At the PET-OMat-S (machine-learned potential) level, NaLiH2 [P4/mmm] shows a volume of 11.3 Å^3/atom.

According to DFT-PBE, CdSe₂Zn [#115] has a volume of 26.6 Å^3/atom.

According to DFT-PBE, LuS₄V [#141] has a theoretical width of the largest electronic gap close to EF of 0.559 eV and a theoretical occupied-unoccupied gap of 0.559 eV.

According to DFT-PBEsol, HfSi₂Zr [#31] has an a of 3.765 Å, a unit-cell parameter b of 6.887 Å, a lattice constant c of 5.238 Å, a crystallographic density Dx of 7.968 g/cc, an average nearest-neighbour interatomic distance of 2.578 Å and a shortest interatomic distance d_min of 2.454 Å.

According to DFT-PBE, a (112̄0)-oriented surface of LiPt [#187] (4.1 Å thick film) has an average DOS within approximately ±0.2 eV of the Fermi level of 0.893 states/eV per atom.

According to PET-OMAD-S (machine-learned potential), CMoSZr [#187] has a G_VRH of 86.44 GPa, a Young's modulus (Voigt–Reuss–Hill average) of 224.4 GPa, an elastic stiffness c11 of 272.8 GPa, an elastic stiffness c12 of 111.5 GPa, an elastic stiffness c13 of 155.7 GPa and an elastic stiffness c33 of 288.1 GPa.

According to GFN1-xTB (tight binding), N₄Si₂Zr [#11] has a volume of 12.8 Å^3/atom.

According to DFT-PBE, a Nb_Ta center in C₄Si₃Ta [#156] (1 out of 4) has a ΔE_sub of 0.07 eV.

According to DFT-PBE, FeGe₂O₆Ta [#225] has a volume of 11.5 Å^3/atom.

At the DFT-PBE level, a (110)-oriented surface of L10 CoPt [#123] (9.5 Å thick film) shows an average nearest-neighbour interatomic distance of 2.607 Å, a slab thickness between the outermost nuclei of 7.584 Å and a shortest interatomic distance d_min of 2.583 Å.

Experiment gives GaN (P63mc) an ionisation energy of 7.5 eV (p-type; sum of electron affinity and band gap). According to DFT-HSE06, a (110)-oriented surface of zinc-blende gallium nitride [#216] (8.0 Å thick film) has an IP of 6.51 eV.

According to r²SCAN+D4, a neutral Ga vacancy in AlGaN2 [Cm] (under -1% of biaxial strain in the (11-20) plane, 32-atom cell, from the pure elements) (remark: doubtful: it includes the strain energy of another functional's geometry) has a formation energy of 7.73 eV.

At the DFT-r2SCAN level, N₄Nb₃Ta [#25] shows an a of 2.966 Å, a unit-cell parameter b of 5.592 Å and a lattice constant c of 5.137 Å.

When CeO2 (Fm-3m) is measured, the smallest direct gap is 3.27 eV (cubic fluorite, powder, UV-vis absorption). According to DFT-r2SCAN, ceria (CeO₂) has a theoretical min. direct gap of 2.257 eV.

At the PBE+D3(BJ) level, a S_P⁰ center in PS₃Zn [#12] (periodic cell with 30 atoms) shows a mean radial shift ⟨Δr⟩ of the defect's first neighbours (negative if inward) of 0.094 Å and a maximum atomic displacement in the host lattice of 0.197 Å.

At the DFT-PBE level, Al₃CuTi₂ [#8] shows an average DOS within approximately ±0.4 eV of the Fermi level of 0.721 states/eV per atom.

According to DFT-PBE, a (110)-oriented surface of zirconium silicate [#216] (5.8 Å thick film) has an electron affinity χ of 4.19 eV.

At the DFT-r2SCAN level, a (010)-oriented surface of S₃SeTeZn₅ [#44] (7.9 Å thick film) shows an average nearest-neighbour interatomic distance of 2.342 Å, a slab thickness between the outermost nuclei of 6.575 Å and a shortest interatomic distance d_min of 2.270 Å.

According to PET-MAD-S 1.6 (machine-learned potential), a Vac_S⁰ center in nickel(II) sulfide [#131] (in the sulfur-rich limit, using a cell of 32 atoms) has a formation energy of 3.65 eV.

At the DFT-PBE level, the (110) surface of Li2CaSi [P4/mmm] (10.0 Å film) shows an average nearest-neighbour interatomic distance of 2.717 Å, a slab thickness between the outermost nuclei of 8.632 Å and a shortest interatomic distance d_min of 2.363 Å.

At the PET-OMat-S (machine-learned potential) level, a Zn_Fe center in AlFe₂V [#225] (1 out of 16) shows a ΔE_sub of 1.42 eV.

At the DFT-PBEsol level, HfTi2Nb2N5 [C2/m] shows an average DOS within approximately ±0.4 eV of the Fermi level of 0.407 states/eV per atom.

At the DFT-PBEsol level, Mo₂Ta₃ [#69] shows an average DOS within approximately ±0.2 eV of the Fermi level of 0.792 states/eV per atom.

According to DFT-PBE, a (010)-oriented surface of cubic palladium diselenide (12.5 Å thick film) has an average DOS within approximately ±0.2 eV of the Fermi level of 0.452 states/eV per atom.